DFT results

T-La2CuO4 in I4/mmm, +2% uniaxial strain along [001], other dimensions held by DFT (r2SCAN) -> mean NN distance 2.157 Å, shortest La nearest-neighbour distance 2.356 Å, longest La bond length in the first coordination shell 2.356 Å
TiSiO4 in F-43m, on the lattice of HfSiO4 by DFT (PBEsol) (remark: without LO-TO splitting) -> highest optical phonon frequency at Γ 904 cm^-1
InTe2 in P-3m1, -2% biaxial strain in the (001) plane by DFT (PBEsol) -> mean density of states in a window of roughly ±0.2 eV centred on EF 0.598 states/eV per atom
Rb2As3 in Fmmm by hybrid DFT (HSE06) -> calculated smallest direct gap 0.931 eV
CsSc2P2 in I4/mmm by MACE-MPA-0 (machine-learned potential) (remark: doubtful: it relaxed to a cell whose proportions differ from the given one's by over 8%; without LO-TO splitting) -> highest optical phonon frequency at Γ 233 cm^-1
ordered Si0.5Ge0.5 in Cm, -1.6% biaxial strain in the (001) plane by GFN1-xTB (tight binding) -> strain energy 6.105 meV per atom, average in-plane stress (tensile positive) -2.700 GPa
Nb3S4 in P63/m by PET-MAD-S 1.6 (machine-learned potential) -> mean atomic volume 20 Å³ per atom
hcp Ru in P63/mmc, at 4 GPa by EAM (force field) -> lowest zone-centre optic mode frequency (negative when imaginary) 151.6 cm^-1
In4GaN2As3 in R3m by PET-MAD-S 1.6 (machine-learned potential) (remark: without LO-TO splitting) -> highest optical phonon frequency at Γ 579 cm^-1
Ag5PS4Cl2 in Amm2, +2.25% shear strain between [001] and [100] by PET-MAD-S 1.6 (machine-learned potential) -> strain energy 0.405 meV per atom, σ_shear 0.247 GPa
cubic ZnS, +2.4% shear strain between [001] and [110] by PBE+D4 -> strain energy 2.012 meV per atom, σ_shear 1.186 GPa
InGa3P3As in Cm, -3% biaxial strain in the (001) plane by DFT (PBEsol) -> orientationally averaged effective hole mass (harmonic average) 0.163 m_e, strain energy 18.26 meV per atom, average in-plane stress (tensile positive) -4.473 GPa
GaYN2 in Cm by DFT (PBE) -> mean atomic volume 14 Å³ per atom
LiAgSnSb2 in P-4m2 by DFT (PBE) -> formation enthalpy -0.2 eV per atom
rutile-type ZrO2 by WC -> orientationally averaged effective hole mass (harmonic average) 1.945 m_e
MoWS2Se2 in P-6m2, +0.75% biaxial strain in the (0001) plane by PBE+D3(BJ) -> mean atomic volume 19 Å³ per atom
CoNiGeSi in Pmm2, -3% biaxial strain in the (100) plane, other dimensions held by DFT (r2SCAN) -> mean NN distance 2.282 Å, shortest Co nearest-neighbour distance 2.302 Å, longest Co bond length in the first coordination shell 2.963 Å
NbMnFe4 in P-6m2, +2% biaxial strain in the (0001) plane by PET-OMat-S (machine-learned potential) -> strain energy 6.988 meV per atom, average in-plane stress (tensile positive) 4.648 GPa
ordered HgSe0.25Te0.75 in R-3m by PET-OMAD-S (machine-learned potential) -> lowest zone-centre optic mode frequency (negative when imaginary) -41.59 cm^-1
HfSiTe, atomically thin sheet by BLYP -> calculated VBM–CBM gap 0.0 eV
skutterudite FeSb3 by PET-OMat-S (machine-learned potential) -> lowest zone-centre optic mode frequency (negative when imaginary) 67.66 cm^-1
ordered HgS0.5Se0.5 in P-4m2, +1% biaxial strain in the (001) plane by DFT (PBEsol) (remark: doubtful: it includes the strain energy of another functional's geometry) -> strain energy 3.509 meV per atom
ordered Ga0.5Al0.5N in P3m1 by DFT (PBE) (remark: without LO-TO splitting) -> highest optical phonon frequency at Γ 685 cm^-1
RbLiCuBr4 in I-4m2 by DFT (PBEsol) -> ρ 3.310 g/cm3, mean NN distance 2.582 Å, a 7.073 Å, lattice parameter c 9.539 Å, average nearest-neighbor distance at the 4-coordinate Li site 2.598 Å
ZrSSe in P3m1, +2.4% uniaxial strain along [11-20], other dimensions held by GFN1-xTB (tight binding) (remark: doubtful: it relaxed to a cell whose proportions differ from the given one's by over 8%) -> calculated VBM–CBM gap 0.3 eV [measured: unstrained ZrSSe (alloy, P-3m1): band gap 1.32 eV (optical absorption)]
Ti4CoAlN2 in P-6m2, at 3 GPa by PET-OMAD-S (machine-learned potential) -> mean atomic volume 12 Å³ per atom
CaTiO3 in Amm2 by GW (G₀W₀@PBE) -> calculated VBM–CBM gap 4.1 eV [measured: CaTiO3 (perovskite, Pnma): band gap 3.5 eV (approximate)]
H2FeO2, atomically thin sheet, -1% biaxial strain in its plane by DFT (LDA) -> magnetization M 0.8 μB per atom
ordered RbBr0.5Cl0.5 in P4/mmm, on the lattice of Cs2BrCl by DFT (PBEsol) -> calculated smallest direct gap 3.928 eV
CoCl2 in P-3m1 by r2SCAN+rVV10 -> largest on-site spin moment 2.602 Bohr magnetons [measured: CoCl2 (rhombohedral, R-3m): ordered moment 3.1 μB (for Co, neutron diffraction)]
Zn3CTe in P3m1 by MACE-MPA-0 (machine-learned potential) -> lowest zone-centre optic mode frequency (negative when imaginary) 25.94 cm^-1
Ba4PbO5 in I4/mmm by hybrid DFT (HSE06) -> calculated VBM–CBM gap 1.9 eV